Calculated properties

orthorhombic InS(001) slab, 5.9-Å-thick slab by HSE06@PBE → ionization energy 5.97 eV
CNZr2 in P-3m1, point defect P_C (site 2 of 2), 1 in every 9 substituted by LAK → density of states N(E) averaged over approximately EF ± 0.4 eV 0.245 states/eV per atom
PbSe in Cmcm, point defect Te_Se, 1 in every 12 substituted by r2SCAN+rVV10 (remark: doubtful: it includes the strain energy of another functional's geometry) → energy of substitution 0.52 eV
Al2CdS4 in I-4 by DFT (LDA) → lattice parameter a 5.448 Å, unit cell dimension c 10.09 Å [measured: a = 5.552, c = 10.103 Å (diffraction)]
BeGeP4SnZn(100) slab in I-4, 10.8-Å-thick slab by DFT-PBEsol → mean NN distance 2.251 Å, geometric slab thickness excluding atomic radii 10.11 Å, separation of the closest pair of atoms 2.107 Å
fluorite F2Sr in Fm-3m, neutral point defect Vac_F, simulation box of 24 atoms by HSE06@PBE → theoretical widest band gap in the vicinity of the Fermi level 7.000 eV, theoretical occupied-unoccupied gap 1.212 eV, total spin magnetic moment of the cell 1 Bohr magnetons, maximum spin magnetic moment on a single atom 0.031 Bohr magnetons
Ge2NiPd in Pmn2_1 by DFT-PBE → formation enthalpy -0.34 eV per atom
GaIn3S4 in Cm, 2D form, 2 layers thick by PBE+D3(BJ) (remark: doubtful) → EA 4.78 eV
O4TiZr in I-4m2, neutral point defect Ti_Zr, 30-site supercell, all Δμ = 0 relative to the elemental phases by DFT-PBE (remark: doubtful) → defect formation energy 1.10 eV
AlGa5P6 in Cm, (010) surface, 11.7 Å film by DFT-PBE → ionization energy 5.41 eV
B2NP, 2D form by DFT-PBE → EA 3.17 eV
BiSbSeTe2, sheet by PBE+D3(BJ) (remark: doubtful) → EA 4.49 eV
Al2O3 in R3m by DFT-PBEsol → theoretical electronic band gap 4.05 eV [measured: Al2O3 (α, R-3c): band gap = 8.8 eV (direct)]
In3P2Sb in I-4m2, (100) surface, 4.4 Å film by r2SCAN+D3(BJ) (remark: doubtful: it includes the strain energy of another functional's geometry) → surface energy γ 0.57 J/m2
Mo4S6SeTe in Cm by PBE+D3(BJ) → theoretical widest band gap in the vicinity of the Fermi level 0.543 eV, theoretical occupied-unoccupied gap 0.543 eV
CSi3Sn2 in Imm2 by DFT-PBE (remark: doubtful: it includes the strain energy of another functional's geometry) → formation enthalpy 0.47 eV per atom
theophrastite (H2NiO2), 2D form, 2 layers thick by rev-vdW-DF2 → ionization energy 2.59 eV
BNbSiZr(11-20) slab in R3m, 3.4-Å-thick slab by RPBE (remark: doubtful: it includes the strain energy of another functional's geometry) → surface energy γ 1.90 J/m2
Br2CsK in R-3m by DFT-PBE → lattice parameter a 4.970 Å, unit cell dimension c 24.57 Å, crystal density 3.145 g/cm^3, mean NN distance 3.470 Å, separation of the closest pair of atoms 3.412 Å
As2BiIn6P2Sb in C2 by DFT-PBE → theoretical electronic band gap 0.00 eV
CaO6PbSrTi in I-4 by DFT-PBEsol → crystal density 6.231 g/cm^3, mean NN distance 2.078 Å, average distance from Sr to its 8 nearest neighbors 2.689 Å, average distance from Ca to its 8 nearest neighbors 2.606 Å
wurtzite CdO, neutral point defect Vac_Cd, simulation box of 36 atoms by DFT-r2SCAN → total spin magnetic moment of the cell 2 Bohr magnetons, maximum spin magnetic moment on a single atom 0.307 Bohr magnetons
B20 MnSi(001) slab in P2_13, 6.8-Å-thick slab by DFT-PBE → magnetic moment per atom 0.87 μB per atom
As6Ga5In in Cm by DFT (LDA) (remark: doubtful: it includes the strain energy of another functional's geometry) → formation enthalpy -0.26 eV per atom